Task: estimate the r2SCAN meta-GGA result for Ir2PtNi (space group I-4m2) (-0.75% biaxial strain in the (001) plane).
Answer: volume 13.5 Å³/atom

Task: estimate the PET-OMat-S (machine-learned potential) result for AgPbIrH₆ (space group No. 156).
Answer: volume 11.7 Å³/atom

Q: What does vdW-DF-cx give for CuInSiS₄ (space group No. 82)?
A: The volume is 21.4 Å³/atom.

Q: What does r2SCAN meta-GGA give for LaY₃O₆ (space group No. 8)?
A: The volume is 14.3 Å³/atom.

Task: estimate the vdW-DF-C09 result for Cd₂HgSe₂S (space group No. 8).
Answer: volume 27.0 Å³/atom

Q: What does DFT (PBEsol) give for CuTiSn (space group No. 186)?
A: The volume is 16.4 Å³/atom.

Q: What does r²SCAN-L give for Pb₂IrO₃ (space group No. 71)?
A: The volume is 16.1 Å³/atom.

Task: estimate the MACE-MPA-0 (machine-learned potential) result for TiAg₅ (space group No. 123).
Answer: volume 17.8 Å³/atom

Q: What does PET-OMAD-S (machine-learned potential) give for AgGaTe2 (space group P-4m2)?
A: The volume is 30.1 Å³/atom.
Measurements on AgGaTe2 (I-42d) find a volume of 29.51 Å³/atom (diffraction).

Task: estimate the PET-OMAD-S (machine-learned potential) result for wurtzite CdSe (space group No. 186) (under biaxial strain of -0.8% in the (112̄0) plane).
Answer: volume 28.0 Å³/atom
In experiments on unstrained CdSe (P63mc), the volume is 28.05 Å³/atom (diffraction).

Task: estimate the r²SCAN+D3(BJ) result for Fr₂Ga₂As₂O (space group No. 12).
Answer: volume 27.1 Å³/atom

Q: What does PET-MAD-S 1.6 (machine-learned potential) give for Ca₂ZnNSb (space group No. 123)?
A: The volume is 20.0 Å³/atom.

Q: What does DFT-LDA give for SnSe (space group No. 42) (at p = 1 GPa)?
A: The volume is 25.9 Å³/atom.
Measurements on SnSe (Fm-3m) at ambient pressure find a volume of 27.27 Å³/atom (diffraction).

Task: estimate the HSEsol+SOC result for Mo10AlSn (space group C2/m).
Answer: volume 15.4 Å³/atom

Task: estimate the AM05 result for MnFeB₂ (space group No. 38) (under biaxial strain of +1.5% in the (001) plane).
Answer: volume 8.1 Å³/atom

Task: estimate the DFT (PBEsol) result for Al3PSb2 (space group P3m1).
Answer: volume 26.1 Å³/atom

Task: estimate the r2SCAN meta-GGA result for ZrAu5Sb (space group P4/mmm).
Answer: volume 20.5 Å³/atom

Task: estimate the TM result for Sr2SiGeN4 (space group I-4).
Answer: volume 13.6 Å³/atom

Task: estimate the r2SCAN meta-GGA result for Ta₂NbSi₃C₆ (space group No. 156).
Answer: volume 12.3 Å³/atom

Q: What does PET-OMAD-S (machine-learned potential) give for RuAl₂ (space group No. 62)?
A: The volume is 13.7 Å³/atom.

Task: estimate the HSE06 hybrid DFT result for Zr2Pt3In2 (space group R-3m).
Answer: volume 20.0 Å³/atom

Task: estimate the rMS-RPBEl result for Heusler NbRu₂Al (uniaxial strain ε = +0.8% along [001]).
Answer: volume 14.6 Å³/atom
As measured, unstrained NbRu2Al (Fm-3m) has a volume of 14.43 Å³/atom (diffraction).

Q: What does N12 give for Hf2Ga (space group I4/mmm)?
A: The volume is 19.3 Å³/atom.
As measured, Hf2Ga (I4/mcm) has a volume of 19.74 Å³/atom (diffraction).

Task: estimate the MACE-MPA-0 (machine-learned potential) result for GdScO3 (space group Pnma).
Answer: volume 12.7 Å³/atom
Measurements on it find a volume of 12.47 Å³/atom (diffraction).